Calculated properties

According to hybrid DFT (HSE06), hexagonal Ca₂H₃NO₆ (P-62m) has a calculated smallest direct gap of 5.246 eV. At the DFT-PBEsol level, CuPt-ordered AsGa₂P (R3m) ((0001)-plane biaxial strain: +2%) shows a calculated smallest direct gap of 0.658 eV. In the lab, GaP0.5As0.5 (alloy, F-43m) shows a smallest direct gap of 2.04 eV (polycrystal, 1e+17 carriers per cm³, 300 K, electroreflectance). According to DFT-PBE, rhombohedral NaLuS₂ (sodium lutetium sulfide) (R-3m) has a harmonic mean of the directional hole effective masses of 0.507 m_e. At the r²SCAN+D3(BJ) level, rhombohedral CdGaIn₃O₈Zn (R3m) shows an isotropic shear modulus μ (Hill approximation) of 56.20 GPa, an aggregate Young's modulus Y (VRH) of 150.9 GPa, an elastic tensor component C11 of 247.8 GPa, an elastic tensor component C12 of 129.1 GPa and an elastic tensor component C13 of 109.0 GPa. According to DFT-PBE, Si4SSe7 (C2) has a harmonic mean of the directional hole effective masses of 1.090 m_e. At the DFT (r2SCAN) level, trigonal SnO₂ (stannic oxide) (P3₂21) shows an average volume per atom of 16.7 Å^3/atom. When SnO2 (P42/mnm) is measured, the volume is 11.91 Å³/atom (diffraction). According to DFT-PBE, tetragonal NbO₆Pb₂Ti (P4/mmm) has an average volume per atom of 13.1 Å^3/atom. At the DFT (r2SCAN) level, a sheet of Sn2SSe shows an EA of 3.15 eV.